{"formula": "O4 Ru1 Ti1", "sg": "P4̄2₁m", "xc": "r2SCAN", "elastic modulus C33 [GPa]": 341.0, "elastic modulus C44 [GPa]": 120.2}
{"formula": "Mo1 S1 Se1", "sg": "P3̄m1", "xc": "GFN1-xTB (tight binding)", "remark": "doubtful: it relaxed to a cell whose proportions differ from the given one's by over 8%", "elastic modulus C33 [GPa]": 61.59, "elastic modulus C44 [GPa]": 5.79, "Poisson's ratio (Voigt–Reuss–Hill average)": 0.304}
{"formula": "cesium germanium chloride", "sg": "R3m", "xc": "LDA", "elastic modulus C33 [GPa]": 31.91, "elastic modulus C44 [GPa]": 19.14, "Poisson's ratio (Voigt–Reuss–Hill average)": 0.212, "longitudinal sound velocity vl (polycrystalline) [km s⁻¹]": 3.319, "isotropic aggregate VS [km s⁻¹]": 2.007, "Debye temperature (elastic) [K]": 219.2}
{"formula": "Be1 S2 Se1 Zn2", "sg": "P3m1", "xc": "PBE", "elastic modulus C33 [GPa]": 149.4, "elastic modulus C44 [GPa]": 30.70, "Poisson's ratio (Voigt–Reuss–Hill average)": 0.288, "longitudinal sound velocity vl (polycrystalline) [km s⁻¹]": 5.358, "isotropic aggregate VS [km s⁻¹]": 2.926, "Debye temperature (elastic) [K]": 361.9}
{"formula": "scandium nitride", "sg": "P6₃mc", "case": "on the lattice of InN", "xc": "PBEsol", "elastic modulus C33 [GPa]": 127.7, "elastic modulus C44 [GPa]": 58.60, "Poisson's ratio (Voigt–Reuss–Hill average)": 0.277, "longitudinal sound velocity vl (polycrystalline) [km s⁻¹]": 7.316, "isotropic aggregate VS [km s⁻¹]": 4.065, "Debye temperature (elastic) [K]": 540.9, "observed": "unstrained ScN (Fm-3m): Debye temperature = 721 K"}
{"formula": "Na2TaNbO6", "sg": "P4/m", "xc": "PBE", "elastic modulus C33 [GPa]": 434.8, "elastic modulus C44 [GPa]": 83.73, "Poisson's ratio (Voigt–Reuss–Hill average)": 0.186, "longitudinal sound velocity vl (polycrystalline) [km s⁻¹]": 7.008, "isotropic aggregate VS [km s⁻¹]": 4.352, "Debye temperature (elastic) [K]": 619.8}
{"formula": "ordered W₀.₅Mo₀.₅Se₂", "sg": "P6̄m2", "xc": "rVV10", "elastic modulus C33 [GPa]": 55.50, "elastic modulus C44 [GPa]": 14.11, "Poisson's ratio (Voigt–Reuss–Hill average)": 0.236}
{"formula": "Cu2 In1 Lu1 O4", "sg": "P3̄m1", "xc": "PBE", "elastic modulus C33 [GPa]": 296.2, "elastic modulus C44 [GPa]": 17.25, "Poisson's ratio (Voigt–Reuss–Hill average)": 0.361, "longitudinal sound velocity vl (polycrystalline) [km s⁻¹]": 4.974, "isotropic aggregate VS [km s⁻¹]": 2.319, "Debye temperature (elastic) [K]": 318.1}
{"formula": "Cd1 Ge1 S2", "sg": "P4/mmm", "xc": "rVV10", "elastic modulus C33 [GPa]": 136.5, "elastic modulus C44 [GPa]": 29.08}
{"formula": "Rb2PdC2", "sg": "P-3m1", "xc": "LDA", "elastic modulus C33 [GPa]": 281.1, "elastic modulus C44 [GPa]": 5.26, "Poisson's ratio (Voigt–Reuss–Hill average)": 0.324}
{"formula": "Ca4P2O", "sg": "I4/mmm", "xc": "LDA", "elastic modulus C33 [GPa]": 137.6, "elastic modulus C44 [GPa]": 42.50, "Poisson's ratio (Voigt–Reuss–Hill average)": 0.215, "longitudinal sound velocity vl (polycrystalline) [km s⁻¹]": 7.037, "isotropic aggregate VS [km s⁻¹]": 4.240, "Debye temperature (elastic) [K]": 508.2}
{"formula": "Nb1 S2 Se2 Sn1", "sg": "P3m1", "xc": "PBE+D3(BJ)", "elastic modulus C33 [GPa]": 43.92, "elastic modulus C44 [GPa]": 11.07, "Poisson's ratio (Voigt–Reuss–Hill average)": 0.244}
{"formula": "Al2 Ga1 Sb4 Sc1", "sg": "P4/mmm", "xc": "r2SCAN", "elastic modulus C33 [GPa]": 89.98, "elastic modulus C44 [GPa]": 6.69, "Poisson's ratio (Voigt–Reuss–Hill average)": 0.365}
{"formula": "Cs4 Pd1 Pt1", "sg": "R3̄m", "xc": "PBEsol", "elastic modulus C33 [GPa]": 17.18, "elastic modulus C44 [GPa]": 6.97, "Poisson's ratio (Voigt–Reuss–Hill average)": 0.320, "longitudinal sound velocity vl (polycrystalline) [km s⁻¹]": 1.909, "isotropic aggregate VS [km s⁻¹]": 0.983, "Debye temperature (elastic) [K]": 93.18}
{"formula": "alpha-silicon nitride", "xc": "PBEsol", "elastic modulus C33 [GPa]": 440.8, "elastic modulus C44 [GPa]": 122.7}
{"formula": "rutile germanium dioxide", "xc": "PBEsol", "elastic modulus C33 [GPa]": 554.6, "elastic modulus C44 [GPa]": 145.4, "Poisson's ratio (Voigt–Reuss–Hill average)": 0.266, "longitudinal sound velocity vl (polycrystalline) [km s⁻¹]": 8.296, "isotropic aggregate VS [km s⁻¹]": 4.683, "Debye temperature (elastic) [K]": 732.6, "observed": "C33 = 599.4 GPa (single crystal, ultrasonics), C44 = 161.5 GPa (rutile structure, 298 K), Poisson's ratio = 0.26 (tetragonal), longitudinal speed of sound = 8.56 km/s (rutile, 293 K, Hill average of single-crystal elastic constants, ultrasonic pulse), transverse speed of sound = 4.9 km/s (rutile, 298 K), Debye temperature = 773.3 K (rutile, 293 K, from elastic constants, Hill average of single-crystal elastic constants, ultrasonic pulse)"}